Computed values

Formula; Space group; Theory; Volume [Å³/atom]; observed
AuCuSnBi; P3m1; PET-MAD-S 1.6 (machine-learned potential); 22.1; -
Zr3Ga2; P4/mbm; PBEsol; 19.4; volume = 19.94 Å³/atom (diffraction)
ordered BeSe0.75S0.25; #215; PET-OMat-S (machine-learned potential); 16.6; -
BaSrZn2O2S2; Amm2; PBEsol; 18.0; -
In3GaAl2As2Sb4; C2; r2SCAN; 24.0; -
SnGeSe2; P21/m; rev-vdW-DF2; 25.5; -
rock-salt AgCl; Fm-3m; PBEsol; 20.2; volume = 21.33 Å³/atom (diffraction)
K2TaSbO6; P4/mmm; PBE; 13.0; -
AgCuI2; P21/m; PBE+D3(BJ); 27.6; -
SeTe2Zn3; #21; Stillinger-Weber (force field); 26.5; -
potassium palladium chloride (K2PdCl4); #123; PBEsol; 28.5; volume = 28.77 Å³/atom (diffraction)
Rh3Al intermetallic; #194; PBEsol; 13.5; -
Cu3S3SeTa; #160; PBEsol; 20.5; -
M-O4TaY; -; MACE-MPA-0+D3(BJ) (machine-learned potential); 12.4; O4TaY (P2/c): volume = 12.22 Å³/atom (diffraction)
ordered SrTe0.5S0.5; #123; PBEsol; 31.6; -
indium aluminum gallium phosphide (InAlGa2P4); #8; PBE; 22.2; -
AsGaInSb; #156; PBE; 29.7; -
MgZnO2; Pmc21; PBE; 12.3; -
In2O8PV; #38; PBEsol; 12.9; -
In2Ga2AlP5; R3m; r2SCAN; 22.4; -
niobium vanadium oxide (NbVO5); #10; PBE; 16.0; -
GeO8Si2Sn; #1; PBEsol; 15.3; -
CNTaTi; #160; PET-MAD-S 1.6 (machine-learned potential); 10.5; -
H4NF; P63mc; MACE-MPA-0 (machine-learned potential); 10.2; volume = 10.17 Å³/atom (diffraction)
ordered Hf0.25Ti0.75O2; #1; PBE; 12.4; -
indium aluminum nitride (InAl2N3); #36; r2SCAN; 11.9; -
Ni3Ga4 intermetallic; #12; vdW-DF-C09; 14.3; Ni3Ga4 (Ia-3d): volume = 13.27 Å³/atom (diffraction)
Pb4Se3SnTe2; #160; PBE; 31.7; -
Bi4Sb4SeSTe10; P1; LDA; 30.6; -
Ta2Mo intermetallic; #69; EAM (force field); 17.1; -
ordered Sn0.5Ge0.5; #164; r2SCAN; 29.0; -
tin oxide (SnO2); #122; PBE; 23.1; SnO2 (P42/mnm): volume = 11.91 Å³/atom (diffraction)